DFT results

| formula | space group | system | method | remark | result | experiment |
|---|---|---|---|---|---|---|
| MoIr$_2$Cu | I4/mmm | - | PBEsol | - | resistivity at 300 K 13.2 μΩ cm | - |
| MoSnS$_4$ | I$\bar{4}$ | - | mBEEF | - | volume 31.2 Å³ per atom | - |
| Mg$_2$La$_3$Ag | P4/mmm | - | optB88-vdW | - | volume 29.6 Å³ per atom | - |
| W3Mo3Al2 | P-4m2 | - | PET-OMat-S (machine-learned potential) | - | formation energy 0.08 eV per atom | - |
| MgIr$_3$ | Imm2 | -2.25% biaxial strain in the (001) plane, other dimensions held | r2SCAN | without LO-TO splitting | highest zone-center phonon frequency 379 cm⁻¹ | - |
| TiFeNiAl | F$\bar{4}$3m | - | EAM (force field) | - | shear modulus (Hill average) 32.68 GPa; Young's modulus (Hill average) 89.42 GPa; elastic constant C11 125.7 GPa; elastic constant C12 106.5 GPa; elastic constant C44 69.41 GPa; Poisson's ratio (Hill average) 0.368 | - |
| Ca$_3$YLu$_2$Co$_6$ | Cmmm | - | r2SCAN | - | density 6.983 g/cm³; mean distance to the nearest neighbour 2.795 Å; lattice constant a 4.657 Å; lattice constant b 14.01 Å; lattice constant c 6.654 Å; mean distance from the Co site to its 14 nearest neighbours 3.056 Å | - |
| CdPbBr$_6$ | R$\bar{3}$ | - | r2SCAN | - | volume 31.4 Å³ per atom | - |
| ZnO (zinc(II) oxide) | F$\bar{4}$3m | +1.2% uniaxial strain along [001] | PBEsol0 | - | theoretical smallest direct gap 3.050 eV; energy relative to the unstrained cell 0.336 meV/atom; uniaxial stress, positive in tension 0.790 GPa | unstrained ZnO (zinc blende, F-43m): band gap = 3.27 eV |
| scheelite-type calcium molybdenum oxide | - | +3% uniaxial strain along [110], other dimensions held | HSE06 | without LO-TO splitting | highest zone-center phonon frequency 920 cm⁻¹ | unstrained CaMoO4 (I41/a): highest zone-centre phonon = 877 cm⁻¹ (Raman spectroscopy) |
| MoW3 | Immm | - | EAM (force field) | - | volume 15.9 Å³ per atom | - |
| CaPdO3 | R-3 | - | TPSS | - | theoretical band gap 1.48 eV | - |
| ScMo$_2$Al$_4$ | I4/mmm | - | MS1 | - | formation energy -0.37 eV per atom | - |
| Sc6NiRu2Ir3 | C2/m | - | PBEsol | - | density of states within about 0.4 eV of the Fermi level 0.350 states/eV per atom | - |
| CdPt$_5$As | P4/mmm | - | HSE12 | - | lowest optical phonon at the zone centre (negative if imaginary) 69.02 cm⁻¹ | - |
| Ti2Si3C5 | P3m1 | - | OFR2 | - | hole mass (harmonic mean over directions) 0.538 m_e | - |